Simulation summary

Calculations on Se_Ga (site 2 of 2) in α′-gallium sesquisulfide (space group Cc, #9) (25% Se substitution) with HSE06 hybrid DFT yield a calculated widest gap in the density of states around EF of 2.221 eV and a calculated occupied-unoccupied gap of 0.000 eV. When undoped Ga2S3 (Cc) is measured, the band gap is 2.8 eV. With HSE06 hybrid DFT, we obtain for CaIn2PbCl6 (space group R3) a calculated widest gap in the density of states around EF of 4.232 eV and a calculated occupied-unoccupied gap of 4.232 eV. Calculations on Mg substituting for Zn in ZnN6 (space group C2) (1 in 6) with DFT (PBEsol) yield a calculated widest gap in the density of states around EF of 3.285 eV and a calculated occupied-unoccupied gap of 3.285 eV. Calculations on As_O (5-fold site) in paraelectric barium monoaluminate (12.5% As substitution) with HSE06 hybrid DFT yield a calculated widest gap in the density of states around EF of 2.213 eV, a calculated occupied-unoccupied gap of 1.306 eV, a cell spin magnetic moment of 1 μ_B and a max. atomic spin moment ms of 0.460 μ_B. Measurements on BaAl2O4 (P63) find an optical gap of 6.5 eV (roughly, at 10 K, by ultraviolet excitation spectroscopy, on a powder). Calculations on neutral Mn_Ca in Ca2MnSbO6 (space group C2/m, #12) (40-site supercell) with HISS (remark: not the ground state) yield a calculated widest gap in the density of states around EF of 3.439 eV, a calculated occupied-unoccupied gap of 3.439 eV, a cell spin magnetic moment of 21 μ_B and a max. atomic spin moment ms of 4.448 μ_B. Calculations on Sn_Al (site 3 of 4) in gallium aluminum arsenide Ga3Al5As8 (space group Cm, #8) (site fraction 1/20) with DFT-LDA yield a calculated widest gap in the density of states around EF of 0.849 eV and a calculated occupied-unoccupied gap of 0.000 eV. Calculations on neutral V_Na (site 1 of 2) in sodium strontium lead chloride Na2SrPbCl6 (space group R3, #146) (40-site supercell) with vdW-DF2 yield a calculated widest gap in the density of states around EF of 4.246 eV and a calculated occupied-unoccupied gap of 0.000 eV. With HSE06 hybrid DFT, we obtain for N_S (next to 1 Cd and 3 Mg) in Mg2Cd3S3Se2 (space group Cm, #8) (site fraction 1/9) (remark: doubtful: the run may have ended in a false, metastable or unconverged electronic or spin state) a calculated widest gap in the density of states around EF of 2.101 eV, a cell spin magnetic moment of 0.000 μ_B and a max. atomic spin moment ms of 0.056 μ_B. Calculations on Nb substituting for Mo in Bi2MoO6 (space group P42/mnm) (1 in 4) with MGGAC yield a calculated widest gap in the density of states around EF of 0.848 eV and a calculated occupied-unoccupied gap of 0.000 eV. When undoped Bi2MoO6 (orthorhombic Aurivillius (gamma), Pca21) is measured, the band gap is 2.48 eV (powder, UV-vis diffuse reflectance). With HSE06 hybrid DFT, we obtain for a neutral In-on-Ga antisite (site 2 of 3) in InGa3N4 (space group R3m) (32-atom cell) a calculated widest gap in the density of states around EF of 1.759 eV and a calculated occupied-unoccupied gap of 1.759 eV. When In0.25Ga0.75N (alloy, wurtzite, P63mc) is measured, the band gap is 2.71 eV (film, spectroscopic ellipsometry). With M06-SX, we obtain for Al_B in Ca3BSbO3 (space group P6_3/mmc, #194) (site fraction 1/6) a calculated widest gap in the density of states around EF of 2.760 eV and a calculated occupied-unoccupied gap of 2.760 eV. With HSE06 hybrid DFT, we obtain for Sb_Te (site 1 of 6) in magnesium cadmium mercury telluride MgCd3Hg2Te6 (space group P1, #1) (site fraction 1/12) a calculated widest gap in the density of states around EF of 0.709 eV and a calculated occupied-unoccupied gap of 0.000 eV. With DFT (PBEsol), we obtain for the sodium magnesium carbide NaMg7C12 (space group P1, #1) (middle one of the dopant pairs) (remark: doubtful: the cells may be in different spin or electronic states, so their differences needn't come from the stated change) a calculated widest gap in the density of states around EF of 1.364 eV. Calculations on neutral V_Al (site 2 of 3) in indium gallium aluminum nitride In4GaAl3N8 (space group Cm, #8) (32-site supercell) with PBE0 (remark: doubtful: the cell, or its vacuum, may be too small for this result) yield a calculated widest gap in the density of states around EF of 2.321 eV, a calculated occupied-unoccupied gap of 2.321 eV, a cell spin magnetic moment of 1 μ_B and a max. atomic spin moment ms of 0.737 μ_B. Calculations on Rh substituting for Sn in SrSnO3 (space group Imma) (25% Rh) with MS1 yield a calculated widest gap in the density of states around EF of 0.904 eV and a calculated occupied-unoccupied gap of 0.199 eV. Measurements on undoped SrSnO3 (orthorhombic perovskite, Pnma) find a band gap of 4.27 eV (indirect). With HSEsol, we obtain for Se_Cl in potassium silver osmium chloride KAgOsCl6 (space group P312, #149) (site fraction 1/18) a calculated widest gap in the density of states around EF of 1.437 eV, a cell spin magnetic moment of 5 μ_B and a max. atomic spin moment ms of 1.567 μ_B. With DFT (PBEsol), we obtain for a neutral I interstitial in Bi2InSe4I (space group C2/m) (24-atom cell) a calculated widest gap in the density of states around EF of 0.614 eV and a calculated occupied-unoccupied gap of 0.000 eV. With r2SCAN+D3(BJ), we obtain for Cd substituting for Ga (site 1 of 8) in Ga8TeSe4S3 (space group P3m1) (1 in 24) a calculated widest gap in the density of states around EF of 0.898 eV and a calculated occupied-unoccupied gap of 0.000 eV. With DFT-LDA, we obtain for the sodium lithium zinc telluride NaLiZnTe2 (space group P3m1, #156) a calculated widest gap in the density of states around EF of 0.719 eV and a calculated occupied-unoccupied gap of 0.719 eV. With DD-r2SCANH, we obtain for neutral V_Rb (site 2 of 2) in rubidium potassium iodide Rb4KI5 (space group Immm, #71) (30-site supercell) (remark: doubtful: the k-mesh, or the interpolation on it, may be too coarse) a calculated widest gap in the density of states around EF of 5.356 eV. With HSE06 hybrid DFT, we obtain for the cesium scandium cadmium bromide CsScCdBr6 (space group P312, #149) a calculated widest gap in the density of states around EF of 4.233 eV and a calculated occupied-unoccupied gap of 4.233 eV. Calculations on Se_Cu in chalcopyrite copper indium telluride (site fraction 1/8) with r2SCAN meta-GGA yield a calculated widest gap in the density of states around EF of 0.550 eV and a calculated occupied-unoccupied gap of 0.000 eV. As measured, undoped CuInTe2 (I-42d) has a band gap of 0.93 eV (polycrystal, 295 K, diffuse reflectance). With CAM-B3LYP, we obtain for As_S in cobalt aluminum sulfide CoAl2S4 (space group I4_1/amd, #141) (site fraction 1/16) (remark: not the ground state) a calculated widest gap in the density of states around EF of 0.972 eV, a calculated occupied-unoccupied gap of 0.000 eV, a cell spin magnetic moment of 11 μ_B and a max. atomic spin moment ms of 2.567 μ_B. With HSE06 hybrid DFT, we obtain for ScAlO3 perovskite (space group Pnma) a calculated widest gap in the density of states around EF of 6.600 eV and a calculated occupied-unoccupied gap of 6.600 eV. Calculations on Bi_Mg in geikielite (magnesium metatitanate) (space group R-3, #148) (site fraction 1/8) with HSE06 hybrid DFT yield a calculated widest gap in the density of states around EF of 2.663 eV, a calculated occupied-unoccupied gap of 1.243 eV, a cell spin magnetic moment of 1 μ_B and a max. atomic spin moment ms of 0.599 μ_B. When undoped MgTiO3 (geikielite, R-3) is measured, the band gap is 3.7 eV. With r2SCAN-L, we obtain for Cd4P7Te (space group P1) (close pair) a calculated widest gap in the density of states around EF of 1.070 eV and a calculated occupied-unoccupied gap of 1.070 eV. With DD-PBE0, we obtain for Sb substituting for Mg (site 2 of 2) in Mg2ZnS3 (space group Cc) (1 in 12) a calculated widest gap in the density of states around EF of 1.802 eV, a calculated occupied-unoccupied gap of 1.802 eV, a cell spin magnetic moment of 1 μ_B and a max. atomic spin moment ms of 0.335 μ_B. With HSEsol, we obtain for a free-standing 2D crystal of InGa3Se3S a calculated widest gap in the density of states around EF of 2.632 eV and a calculated occupied-unoccupied gap of 2.632 eV. With evGW@r2SCAN, we obtain for KTaO3 (KTO) (space group Pm-3m, #221) a calculated widest gap in the density of states around EF of 3.235 eV and a calculated occupied-unoccupied gap of 3.235 eV. In the lab, it shows a band gap of 3.6 eV (perovskite). With HSE06 hybrid DFT, we obtain for In2AlPSb2 (space group Cm, #8) a calculated widest gap in the density of states around EF of 0.789 eV and a calculated occupied-unoccupied gap of 0.789 eV. With r2SCAN+D3(BJ), we obtain for a neutral Pt-on-S antisite (site 2 of 6) in Sn3PtS6Se2 (space group P3m1) (36-atom cell) a calculated widest gap in the density of states around EF of 0.989 eV and a calculated occupied-unoccupied gap of 0.989 eV. Calculations on neutral Hg_Zn in cadmium mercury zinc telluride CdHg2ZnTe4 (space group P-4m2, #115) (32-site supercell) with r2SCAN meta-GGA yield a calculated widest gap in the density of states around EF of 0.283 eV and a calculated occupied-unoccupied gap of 0.283 eV.